PBE gives tetragonal NaBiSSe (space group I4$_{1}$md, No. 109) (under biaxial strain of -0.5% in the (110) plane) (remark: doubtful: the k-points may have missed a band edge, or a crossing of bands) a calculated band gap of 0.70 eV. MACE-MPA-0 (machine-learned potential) gives tetragonal ZrTiN$_{2}$ (space group P4/mmm, No. 123) (-0.5% uniaxial deformation along [001]) an energy relative to the unstrained cell of 0.366 meV/atom and a uniaxial stress, positive in tension of -2.117 GPa. PBEsol gives cubic tantalum hemicarbide (space group Fd$\bar{3}$m, No. 227) a volume of 13.6 Å³/atom. In experiments on Ta2C (P-3m1), the volume is 13.77 Å³/atom (293 K, diffraction). PET-OMat-S (machine-learned potential) predicts that PtSiC (space group F-43m) has a lowest optical phonon at the zone centre (negative if imaginary) of 162.6 cm⁻¹. PBEsol predicts that TiNbCoAl3 (space group Amm2) has a formation energy of -0.34 eV/atom. PBE gives monoclinic HfWO$_{4}$ (space group P2$_{1}$/c, No. 14) (-0.5% uniaxial deformation along [010]) a volume of 12.1 Å³/atom. LDA gives monoclinic Pb$_{3}$C$_{2}$Ge (space group Cm, No. 8) a density of states within about 0.4 eV of the Fermi level of 0.275 states/eV per atom. mBJ gives trigonal Ga$_{3}$Sc$_{2}$AlPN$_{5}$ (space group P3, No. 143) (under biaxial strain of +4.5% in the (11$\bar{2}$0) plane) a calculated band gap of 2.93 eV. SevenNet-l3i5 (machine-learned potential) gives rhombohedral RbZn$_{2}$BO$_{3}$F$_{2}$ (space group R32, No. 155) a shear modulus (Hill average) of 15.43 GPa, a Young's modulus (Hill average) of 38.82 GPa, an elastic constant C11 of 93.66 GPa, an elastic constant C12 of 39.55 GPa, an elastic constant C13 of 10.05 GPa and an elastic constant C33 of 18.33 GPa. PET-OMAD-S (machine-learned potential) predicts that monoclinic CaZrCd$_{4}$Sb$_{4}$ (space group P2/m, No. 10) (-1.5% (001) biaxial strain, out-of-plane dimension fixed) has an energy relative to the unstrained cell of 4.375 meV/atom and a mean in-plane stress, positive in tension of -1.843 GPa. r2SCAN predicts that orthorhombic TiSO$_{5}$ (space group Pnma, No. 62) (under biaxial strain of -0.8% in the (001) plane) has a calculated smallest direct gap of 2.603 eV. PBE+D3(BJ) gives orthorhombic NbW$_{3}$S$_{8}$ (space group Pmm2, No. 25) (+1.2% uniaxial deformation along [001]) a density of states within about 0.4 eV of the Fermi level of 0.227 states/eV per atom, an energy relative to the unstrained cell of 1.688 meV/atom and a uniaxial stress, positive in tension of 2.629 GPa. PBE predicts that hexagonal manganese antimonide has a lattice constant a of 4.076 Å, a lattice constant c of 5.585 Å, a density of 7.302 g/cm³ and a mean distance to the nearest neighbour of 2.736 Å. In the lab, it shows a = 4.12, c = 5.78 Å (NiAs type, composition may deviate from nominal) and a density of 6.9 g/cm³ (hexagonal, 298 K). LDA gives rock salt magnesium oxide (under biaxial strain of +2.4% in the (001) plane) a hole mass (harmonic mean over directions) of 0.821 m_e, an energy relative to the unstrained cell of 10.86 meV/atom and a mean in-plane stress, positive in tension of 7.417 GPa. HSEsol gives orthorhombic TiSi$_{2}$O$_{6}$ (space group C222, No. 21) a calculated band gap of 5.93 eV. PBEsol predicts that orthorhombic GaAlNAs (space group Pmm2, No. 25) has a density of states within about 0.2 eV of the Fermi level of 0.163 states/eV per atom and a mean Fermi velocity of 4.540 10⁵ m/s.